r2SCAN with the coupling to phonons gives Ti3ON3 (space group I-43m) a γ (r2SCAN, with SOC correction if any) of 5.13 mJ/(mol K²).
linear response in r2SCAN gives LiSc2O3 (space group P-3m1) (spin-orbit: if heavy) an electron-phonon coupling constant λ of 1.43.
r2SCAN gives CaMg2Rh (space group Pnma) a hyperbolic bandwidth of 0.00 eV, a CIELAB chroma of 3, a lightness L* of 81, a red–green coordinate a* of -1, a b* of 3 and a lowest of the three principal plasma energies of 3.50 eV.
r2SCAN predicts that rocksalt tantalum carbide (space group Fm-3m) has a ρλ of 7.0 10⁻¹⁶ Ω m², a best-axis ρλ product of 7.0 10⁻¹⁶ Ω m², a ρ × λ (worst-case axis) of 7.0 10⁻¹⁶ Ω m² and a spin polarization of the current (negative for minority spin) of 0.00 %.
r2SCAN+rVV10 gives Ag2ZnGeTe4 (space group I-4) (temperature: 300) a κ_ph ∥ c (300 K, BTE, r2SCAN) of 1.19 W/m-K.
r2SCAN predicts that the (211) surface of In4Bi3 (space group I-43d) has a surface energy per unit area of 0.37 J/m².
r2SCAN+U, with HSE06's ε∞ gives perovskite CaMoO3 a highest optical phonon frequency for q → 0 including the nonanalytic term of 782 cm-1 and a highest principal index of refraction of 2.64.
HSE06 predicts that CeSn7O16 (space group P21/c) has an atomic volume of 12.4 A^3/atom.
optB86b-vdW predicts that trifluorosulfonium tetrafluoroborate (space group R3) has a net spin moment of 0.00 μ_B/atom.
r2SCAN predicts that ZnBe3Te4 (space group Pmn21) has an incompressibility of 56 GPa.
r2SCAN predicts that MgIn5Ga (space group Pbcm) has an incompressibility of 44 GPa.
r2SCANh gives Ga5Al5Sb8As2 (space group P2) an atomic volume of 27.6 A^3/atom.
B3LYP gives SrGe3Se4 (space group R3m) a calculated band gap of 2.25 eV.
r2SCANh gives tetragonal zinc diphosphide a calculated minimum direct band gap of 2.27 eV, a ρ_calc of 3.58 g/cm3 and an E_hull (compound itself excluded from the hull) of -122 meV/atom. In experiments on it, the smallest direct gap is 2.46 eV (optical spectra) and the density is 3.51 g/cm³ (tetragonal).
r2SCAN+U predicts that AlMoO3 (space group R3m) has a ρ_calc of 5.39 g/cm3 and an E_hull (compound itself excluded from the hull) of 13 meV/atom.
r2SCANh predicts that zinc tantalate (space group P42212) (remark: without LO-TO splitting) has a highest Γ-point phonon frequency of 946 cm-1.